Computed values

At the HSE06@PBE level, PdSeO3 [P21/m, No. 11] shows a theoretical band gap of 2.6 eV. In experiments on PdSeO3 (P21/m), the optical gap is 2.71 eV (nanostructure, 2 layers, UV-vis absorption).
According to DFT (PBE), the (100) surface of KIn2Ga2 [I4/mmm] (4.6 Å film) has a theoretical band gap of 0.0 eV.
At the DFT-LDA level, a 2D sheet of Hf4Se4Te3S [P3m1, No. 156] (2 layers) shows a theoretical band gap of 0.0 eV.
According to HSE06@PBE, Cs4CaPbSn2Br12 [I4/mmm, No. 139] has a theoretical band gap of 1.9 eV.
According to rev-vdW-DF2, a (1 0 0)-oriented surface of TaNiSi2 [Pmn21, No. 31] (4.1 Å film) has a theoretical band gap of 0.0 eV.
According to optB88-vdW, a 2D sheet of AgNO2 [Imm2, No. 44] (3 layers) has a theoretical band gap of 0.9 eV.
At the HSE06@PBE level, ZnGeBr6 [R3, No. 146] shows a theoretical band gap of 2.3 eV.
According to DFT (PBE), a (110)-oriented film of WGeSi (about 12 Å thick, with C for the outermost Ge) has a theoretical band gap of 0.0 eV.